GW (G0W0 from PBE) run on hexagonal boron nitride (space group P-6m2, no. 187) finished: theoretical Eg = 5.97 eV [experiment: optical gap = 6.04 eV (deep-UV cryogenic micro-photoluminescence of the exciton)]